First-principles data

Compound  Space group  System  Method  Remark  Result  expt.
HfNb2WC3  R3m  P = 6 GPa  vdW-DF  -  calculated band gap 0.00 eV  -
TaPd2Al  P63/mmc  -  HSE06  -  near-Fermi-level density of states (DOS, window half-width ≈ 0.2 eV) 0.428 states/eV per atom  -
C14H12CoN2O10  P-1  -  PBEsol+SOC  -  magnetic moment per atom 0.03 μ_B/atom  -
PtNi2Ge4  R-3m  -  r2SCAN  -  formation enthalpy -0.27 eV/atom  -
cubic PbVO3  -  -  PBEsol  -  atomic volume 11.5 Å3/atom  PbVO3 (P4mm): volume 13.53 Å³/atom (300 K, diffraction)
Ag4CuNiSn2  Pm  -  BLYP  doubtful: it relaxed to a cell whose proportions differ from the given one's by over 8%  atomic volume 19.4 Å3/atom  -
MgCd2Zn3S6  P3m1  ordered, space group P3m1, 14% unlike pairs  HSE06  -  unit cell dimension a 3.953 Å; unit-cell parameter c 19.55 Å; density ρ 4.003 g/cc; mean nearest-neighbour distance 2.399 Å  -
Ba3ZrTiRuO9  Amm2  at the lattice parameters of Sr3ZrTiRuO9  HSE06  -  calculated band gap 0.00 eV  -
UCo3  R-3m  (0001) biaxial strain, ε = +1.5%  r2SCAN  -  calculated band gap 0.00 eV  -
TiTa2VS8  P2/m  at the lattice parameters of HfTa2VS8  HSE03  -  largest local spin magnetic moment μ_spin 1.771 Bohr magnetons  -
NiGeO2  P4/nmm  -  r2SCAN+rVV10  -  formation enthalpy -0.97 eV/atom  -
NiAg3Al3  R3m  -  r2SCAN  -  atomic volume 15.5 Å3/atom  -
TiPdPb  F-43m  -  HSE06  -  Poisson's ratio (Hill) 0.346; polycrystalline longitudinal sound velocity 4.274 km s⁻¹; speed of sound (shear waves, polycrystal) 2.075 km s⁻¹; Debye characteristic temperature from elastic data 254.6 K  -
MoZrSeTe3  P3m1  -  r2SCAN+rVV10  -  calculated band gap 0.00 eV  -
Ti3Sn  Pm-3m  (110) biaxial strain, ε = +1.2%  r2SCAN+SOC  -  near-Fermi-level density of states (DOS, window half-width ≈ 0.2 eV) 1.237 states/eV per atom; avg. Fermi velocity vF 1.826 10⁵ m/s; energy relative to the unstrained structure 3.994 meV/atom; average in-plane stress (tensile positive) 2.941 GPa  -
Ti2NbCo6Ni3  R3m  -  PET-OMat-S (machine-learned potential)  -  atomic volume 11.8 Å3/atom  -